Q: What does HSE06 hybrid DFT give for CuMo2O7 (C2)?
A: The calculated band gap is 2.64 eV.

Q: What does HSE06 hybrid DFT give for InGa4N5 (Cmc21)?
A: The calculated band gap is 2.55 eV.
As measured, InGa4N5 (alloy, P63mc) has a band gap of 2.66 eV (film, 45 nm, band-edge photoluminescence peak).

Q: What does HSE06 hybrid DFT give for cubic pyrochlore O<sub>7</sub>Pb<sub>2</sub>Ta<sub>2</sub>?
A: The calculated band gap is 2.61 eV.

Q: What does vdW-DF-cx give for tetragonal Ga<sub>2</sub>Se<sub>5</sub> (I4/m)?
A: The calculated band gap is 1.46 eV.

Q: What does HSE06 hybrid DFT give for Cs2AuPO4 (C2/m)?
A: The calculated band gap is 3.86 eV.

Q: What does HSE06 hybrid DFT give for orthorhombic AsIn<sub>3</sub>Te<sub>3</sub> (Pmm2)?
A: The calculated band gap is 0.45 eV.

Task: estimate the HSE06 hybrid DFT result for rhombohedral BiO<sub>3</sub>Sb (R3c).
Answer: calculated band gap 3.96 eV

Task: estimate the r2SCAN meta-GGA result for VO2 (I4/m).
Answer: calculated band gap 0.00 eV
When VO2 (P21/c) is measured, the optical gap is 0.6 eV (threshold of d-d transitions, optical absorption).

Task: estimate the HSE06 hybrid DFT result for monoclinic ordered Zr<sub>0.25</sub>Ti<sub>0.75</sub>O<sub>2</sub> (Pc).
Answer: calculated band gap 4.20 eV

Q: What does HSE06 hybrid DFT give for tetragonal GaIn<sub>2</sub>Li<sub>3</sub>Te<sub>6</sub> (I-42d)?
A: The calculated band gap is 2.36 eV.

Q: What does HSE06 hybrid DFT give for monoclinic Bi<sub>2</sub>Ca<sub>3</sub>Te<sub>6</sub> (P2/m)?
A: The calculated band gap is 1.59 eV.

Task: estimate the r²SCAN+rVV10 result for tetragonal Hg<sub>2</sub>PoSe (I-42d).
Answer: calculated band gap 0.00 eV

Q: What does r2SCAN meta-GGA give for Nb6C5O2 (R-3m)?
A: The calculated band gap is 0.00 eV.

Task: estimate the r2SCAN meta-GGA result for Pr3Os (Pnma) (remark: 4f levels left out).
Answer: calculated band gap 0.00 eV

Task: estimate the DD-RSH-CAM with spin-orbit coupling result for orthorhombic AlCd<sub>2</sub>LiTe<sub>4</sub> (Pmn2<sub>1</sub>).
Answer: calculated band gap 2.69 eV

Task: estimate the DD-RSH-CAM with spin-orbit coupling result for Zn3AlPS3 (Amm2).
Answer: calculated band gap 3.55 eV

Q: What does r2SCAN meta-GGA give for K12WO6 (R-3)?
A: The calculated band gap is 0.00 eV.

Task: estimate the r²SCAN+rVV10 result for YTa3S6 (P6322).
Answer: calculated band gap 0.57 eV

Q: What does r2SCAN meta-GGA give for monoclinic CaHfO<sub>7</sub>Si<sub>2</sub> (C2)?
A: The calculated band gap is 5.80 eV.

Task: estimate the DD-r²SCANH result for dolomite (C<sub>2</sub>CaMgO<sub>6</sub>).
Answer: calculated band gap 9.78 eV

Task: estimate the optB86b-vdW result for triclinic Cu<sub>2</sub>In<sub>2</sub>S<sub>5</sub>Sn (P1).
Answer: calculated band gap 0.64 eV

Task: estimate the HSE06 hybrid DFT result for Ag2MgF8 (P4/mcc).
Answer: calculated band gap 3.16 eV

Task: estimate the HSE06 hybrid DFT result for trigonal In<sub>2</sub>NdO<sub>6</sub>Y (P31m) (remark: 4f levels left out).
Answer: calculated band gap 3.58 eV

Task: estimate the r²SCANh result for MnW6O12 (R-3).
Answer: calculated band gap 1.91 eV

Task: estimate the DD-r²SCANH with spin-orbit coupling result for CaSiTeO6 (P312).
Answer: calculated band gap 7.23 eV

Task: estimate the DD-r²SCANH with spin-orbit coupling result for trigonal AgAs<sub>2</sub>LiTh (P3m1).
Answer: calculated band gap 1.32 eV

Task: estimate the DD-r²SCANH with spin-orbit coupling result for MgAl2HfN4 (Pc).
Answer: calculated band gap 5.55 eV

Task: estimate the HSE06 hybrid DFT result for rhombohedral GePbSeTe (R3m).
Answer: calculated band gap 0.98 eV

Q: What does DFT (PBEsol) give for tetragonal Ni<sub>2</sub>Si<sub>2</sub>Sm (I4/mmm) (remark: 4f levels left out)?
A: The calculated band gap is 0.00 eV.

Q: What does HSE06 hybrid DFT give for rhombohedral BErO<sub>3</sub> (R-3c) (remark: 4f levels left out)?
A: The calculated band gap is 7.07 eV.

Q: What does DD-r²SCANH with spin-orbit coupling give for AgI (F-43m)?
A: The calculated band gap is 2.93 eV.
In the lab, it shows a band gap of 2.8 eV (zincblende).

Task: estimate the PBE0 result for calcium-ferrite-type CaGa<sub>2</sub>O<sub>4</sub>.
Answer: calculated band gap 5.82 eV